Computed values

With vdW-DF-C09, we obtain for VCa₅O₆ in C2/m, monoclinic (remark: not the ground state) a highest spin moment of any atom of 2.509 Bohr magnetons.
Calculations on HfMnF₆ in Fm-3m, cubic with DD-r2SCANH yield a highest spin moment of any atom of 4.549 Bohr magnetons.
With OFR2, we obtain for CdMn2TiO6 in R3 a highest spin moment of any atom of 4.363 Bohr magnetons.
With PBEsol+SOC, we obtain for MnBaSO in P2₁/m, monoclinic ((010)-plane biaxial strain: +2%) a highest spin moment of any atom of 3.974 Bohr magnetons and a magnitude of the largest atomic orbital magnetic moment of 0.003 Bohr magnetons.
Calculations on MnCd₂I₅Cl in Cm, monoclinic (uniaxially strained by +3% along [100]) with DFT-HSE06 yield a highest spin moment of any atom of 4.598 Bohr magnetons.
In experiments on NiWO4 (P2/c), the ordered moment is 2.25 μB (for Ni, by neutron diffraction, on a single crystal). With DFT-r2SCAN, we obtain for monoclinic nickel tungsten oxide ((010)-plane biaxial strain: +0.75%) (remark: not the ground state) a highest spin moment of any atom of 1.681 Bohr magnetons, an elastic strain energy of 1.084 meV/atom and an average in-plane stress (tensile positive) of 2.171 GPa.
Calculations on InMnGaF6 in P312 (+1.5% biaxial strain in the (0001) plane) with DFT-r2SCAN yield a highest spin moment of any atom of 4.451 Bohr magnetons, an elastic strain energy of 2.089 meV/atom and an average in-plane stress (tensile positive) of 1.358 GPa.
With DFT-r2SCAN, we obtain for NiCuGe₃O₈ in Cm, monoclinic ((100) plane strained biaxially by -2.25%, remaining dimensions unchanged) a highest spin moment of any atom of 1.667 Bohr magnetons and an average in-plane stress (tensile positive) of -12.38 GPa.
With DFT-r2SCAN, we obtain for NiBa₃O₄ in R-3c, rhombohedral (uniaxially strained by +2.4% along [11-20]) a highest spin moment of any atom of 1.376 Bohr magnetons, an elastic strain energy of 3.194 meV/atom and a tension-positive uniaxial stress of 2.219 GPa.
With DFT-r2SCAN, we obtain for MoLiNa₂F₆ in Fm-3m, cubic a highest spin moment of any atom of 1.930 Bohr magnetons.
Calculations on Mn₂Fr₂BrCl₅ in Amm2, orthorhombic (+2.4% uniaxial deformation along [100], cell otherwise fixed) with DFT-PBEsol (remark: not the ground state) yield a highest spin moment of any atom of 4.434 Bohr magnetons, an elastic strain energy of 2.334 meV/atom and a tension-positive uniaxial stress of 1.049 GPa.
With DFT-HSE06, we obtain for MnCu₂GeSe₃Te in Cm, monoclinic a highest spin moment of any atom of 4.553 Bohr magnetons.